First-principles data

Task: estimate the r2SCAN+rVV10 result for RbLuZnSe$_{3}$ in Cmcm, #63.
Answer: volume 27.3 Å³/atom

Q: What does r2SCAN give for ZrTa$_{2}$C in I4/mmm, #139?
A: The volume is 16.3 Å³/atom.

Q: What does r2SCAN+rVV10 give for NaBiO$_{2}$ in C2/c, #15?
A: The volume is 15.1 Å³/atom.
In experiments on it, the volume is 15.60 Å³/atom (diffraction).

Q: What does r2SCAN+rVV10 give for Sc6Bi5Te in C2/m?
A: The volume is 26.5 Å³/atom.

Task: estimate the r2SCAN result for LiPdTl4 in I4/mcm, tetragonal.
Answer: volume 23.5 Å³/atom

Task: estimate the r2SCAN result for Ni$_{3}$PtSi$_{4}$ in P2$_{1}$/m, #11.
Answer: volume 12.7 Å³/atom

Q: What does r2SCAN+U give for GdTiSbO6 in P312?
A: The volume is 12.8 Å³/atom.

Q: What does r2SCAN+rVV10 give for bct Sn in I4/mmm?
A: The volume is 26.9 Å³/atom.
When it is measured, the volume is 29.51 Å³/atom (diffraction).

Q: What does r2SCAN give for Na$_{2}$Ge(OH)$_{6}$ in P$\bar{3}$, #147?
A: The volume is 8.9 Å³/atom.

Q: What does r2SCAN+rVV10 give for ScInTe$_{3}$ in R3m, #160?
A: The volume is 33.0 Å³/atom.

Q: What does r2SCAN give for Ti2Bi in I4/mmm (no spin)?
A: The volume is 20.4 Å³/atom.

Task: estimate the r2SCAN+rVV10 result for LiMgInO$_{3}$ in Imm2, #44.
Answer: volume 10.1 Å³/atom

Q: What does optB88-vdW give for Ta2NbSe2S4 in Cm?
A: The volume is 20.8 Å³/atom.

Q: What does r2SCAN give for Sr$_{2}$GaSbO$_{6}$ in I4/m, #87?
A: The volume is 12.2 Å³/atom.

Q: What does PBEsol give for Ca$_{4}$Cu$_{3}$Ga in Pmm2, #25?
A: The volume is 23.5 Å³/atom.

Q: What does r2SCAN give for Ba3Mn2O8 in R-3m?
A: The volume is 15.6 Å³/atom.
In experiments on it, the volume is 15.53 Å³/atom (295 K, diffraction).